Calculated properties

Measurements on CdGeAs2 (chalcopyrite, I-42d) at ambient pressure find a band gap of 0.53 eV (298 K). Within HSE12s, chalcopyrite CdGeAs2 (1 GPa) is found to have a calculated smallest direct gap of 0.657 eV.
Within HSE06, tetragonal Ba2AlBiO6 (I4/mmm) (at the lattice parameters of Sr2AlBiO6) is found to have a calculated smallest direct gap of 2.015 eV.
orthorhombic B7N3P3As (Imm2) (+2.4% [001] uniaxial strain) was studied in HSE06, where its calculated smallest direct gap equals 1.246 eV.
Within LDA, MgZn4S3Se2 (R3m) is found to have a calculated smallest direct gap of 1.523 eV.
Within evGW0@r²SCAN, triclinic SnC2N2Se2 (P-1) (3 GPa) is found to have a calculated smallest direct gap of 3.398 eV.
In experiments on RbGeCl3 (P21/m), the optical gap is 3.9 eV (powder, UV-visible absorption edge). RbGeCl3 (R-3) was studied in evGW0@r²SCAN, where its calculated smallest direct gap equals 7.027 eV.
Within LDA, cubic Ca2Ta2O7 (Fd-3m) (biaxial ε∥ = +2%, (001) plane) is found to have a calculated smallest direct gap of 2.346 eV.
K3NaAu2Sb2 (Pm) was studied in DSH, where its calculated smallest direct gap equals 1.683 eV.
orthorhombic Ca2Ga2O5 (Ima2) was studied in HSEsol, where its calculated smallest direct gap equals 3.855 eV.
rhombohedral Tl3SO3F3 (R3) was studied in HSE06, where its calculated smallest direct gap equals 3.420 eV and its median energy of the optical transitions equals 8.274 eV.
triclinic C5H16N2O10P2 (P-1) (0.5 GPa) was studied in DD-PBE0, where its calculated smallest direct gap equals 7.591 eV.
Within M08-SO, orthorhombic Ba2HgAs2 (Cmc21) is found to have a calculated smallest direct gap of 1.750 eV.
Within GW (G₀W₀@PBEsol), rhombohedral LaInS2 (R-3m) (biaxial ε∥ = -3%, (0001) plane) is found to have a calculated smallest direct gap of 2.603 eV.
Within HSE06, rhombohedral Sr2AuO2I (R-3m) is found to have a calculated smallest direct gap of 3.750 eV.
orthorhombic Sc2Te3 (Fddd) was studied in r²SCANh, where its calculated smallest direct gap equals 0.782 eV.
Within HISS, rhombohedral LiIrSn2O6 (R3) is found to have a calculated smallest direct gap of 3.108 eV.